Calculated properties

| compound | symmetry | system | method | remark | average volume per atom [Å³ per atom] | experiment |
|---|---|---|---|---|---|---|
| Mo2SSe3 | P-3m1 | P-3m1 order with 20% unlike pairs | PBE+D3(BJ) | - | 19.1 | - |
| Sn2GeSi | P-4m2 | - | PBEsol | - | 27.7 | - |
| W2MoZrS8 | P-6m2 | - | GFN1-xTB (tight binding) | doubtful: it relaxed to a cell whose proportions differ from the given one's by over 8% | 18.2 | - |
| Ruddlesden-Popper TiSr2O4 | I4/mmm | pressure: 6 GPa | CHGNet 0.3.0 (machine-learned potential) | - | 13.4 | TiSr2O4 (I4/mmm) at ambient pressure: volume = 13.58 Å³/atom (diffraction) |